formula, space group, case, experimental value, method, remark, result
SnGe3Se8, P-4, "In substituting for Ge (site 1 of 2), 1 in 6", -, DFT (r2SCAN), doubtful: it includes the strain energy of another functional's geometry, ΔE_sub 0.33 eV
rhombohedral LuYS₃, R32, -, -, DFT (r2SCAN), -, ΔEf -2.37 eV per atom
Pd3P2S8, P-3m1, "sheet, 1 layer", -, PBE+D3(BJ), -, average nearest-neighbor distance ⟨dNN⟩ 2.110 Å; vertical height h between the lowest and highest atoms 8.739 Å; a-axis length 6.776 Å
orthorhombic GaTiSb(100), Fdd2, 5.3 Å film, -, rev-vdW-DF2, -, density of states N(E) averaged over approximately EF ± 0.2 eV 0.779 states/eV per atom
CoPt, -, "(110) film, about 11 Å thick", -, DFT (PBE), -, WF 5.11 eV
hexagonal Ni₅Y, P6/mmm, "neutral antisite yttrium on the nickel sublattice (6-fold site), 36-atom cell, Ni-rich", -, SevenNet-0 (machine-learned potential), -, defect formation energy 3.26 eV
monoclinic BiSbSe₂I₂, P2₁/m, -, -, PBE+D4, -, theoretical band-gap energy 1.25 eV
rhombohedral ordered Hg₀.₈Zn₀.₂S(11-20), R3m, 4.2 Å film, -, HSE06+D4, -, theoretical band-gap energy 2.26 eV
trigonal ordered In₀.₂₅Ga₀.₇₅Se, P3m1, "silicon incorporated on the gallium sublattice (site 2 of 3), 1 in 12", -, PBE+D3(BJ), -, a-axis length 3.845 Å; c lattice constant 15.92 Å; mean distance between the dopant and its 4 nearest neighbours 2.398 Å; relative variation of the volume per atom -0.509 %
Ti4HgPbC2, P-6m2, "Ga substituting for Pb, 1 in 4", -, DFT (PBEsol), -, a-axis length 3.114 Å; c lattice constant 13.85 Å; mean distance between the dopant and its 12 nearest neighbours 3.027 Å; relative variation of the volume per atom -1.645 %
monoclinic ordered Pt₂Ge₀.₅Si₀.₅(100), C2/m, 10.0 Å film, -, r2SCAN+SOC, -, density of states N(E) averaged over approximately EF ± 0.2 eV 0.273 states/eV per atom
monoclinic Co₅Fe₂(100), C2/m, 11.8 Å film, -, DFT (PBE), -, WF 4.26 eV
trigonal NiPdSi, P31m, "neutral silicon vacancy (next to 6 Ni and 3 Pd), 27-atom cell", -, DFT (r2SCAN), -, density of states N(E) averaged over approximately EF ± 0.4 eV 0.434 states/eV per atom
tetragonal Sc₂YN₃(110), I4/mmm, 9.3 Å film, -, DFT (PBE), doubtful: it includes the strain energy of another functional's geometry, surface energy per unit area 0.91 J/m^2
cubic perovskite TiSrO₃, -, -, "band gap = 3.1 eV (powder, diffuse reflectance)", DFT (r2SCAN), -, theoretical largest Eg near the Fermi energy 2.184 eV; theoretical energy of the lowest unoccupied state relative to the highest occupied state 2.184 eV
TaNbO5, Pmc21, "N substituting for O (site 1 of 5), 10% N", -, DFT (PBEsol), -, total spin moment per cell 1 Bohr magnetons; maximum site-projected spin moment 0.727 Bohr magnetons
Ti2VCN2, P3m1, "(11-20) surface, 5.9 Å film", -, DFT (r2SCAN), -, WF 3.63 eV
Ti2CrN3, Immm, "(010) surface, 4.2 Å film", -, DFT (PBEsol), doubtful: it includes the strain energy of another functional's geometry, surface energy per unit area 1.39 J/m^2
monoclinic Na₉Sb₂P, C2/m, -, -, hybrid DFT (HSE06), -, theoretical largest Eg near the Fermi energy 1.114 eV; theoretical energy of the lowest unoccupied state relative to the highest occupied state 1.114 eV
cubic Tl₃Th(111), Pm-3m, 8.2 Å film, -, DFT (r2SCAN), -, surface energy per unit area 0.76 J/m^2
RuPdSi2, P21, "(001) surface, 4.7 Å film", -, DFT (PBEsol), -, E_vac − E_CBM 4.76 eV
trigonal ordered MoS₀.₅Se₁.₅, P3m1, "arsenic incorporated on the sulfur sublattice, 1 in 4", -, PBE+D3(BJ), -, a-axis length 3.262 Å; c lattice constant 12.40 Å; mean distance between the dopant and its 3 nearest neighbours 2.529 Å; relative variation of the volume per atom -0.263 %
trigonal SnO₂(0001), P3₂21, 10.4 Å film, SnO2 (P42/mnm): ionisation energy = 7.9 eV (valence band maximum relative to vacuum), PBE+D3, -, ionisation energy 7.23 eV
cubic CoAsS, P2₁3, -, -, DFT (PBEsol), -, ΔEf -0.57 eV per atom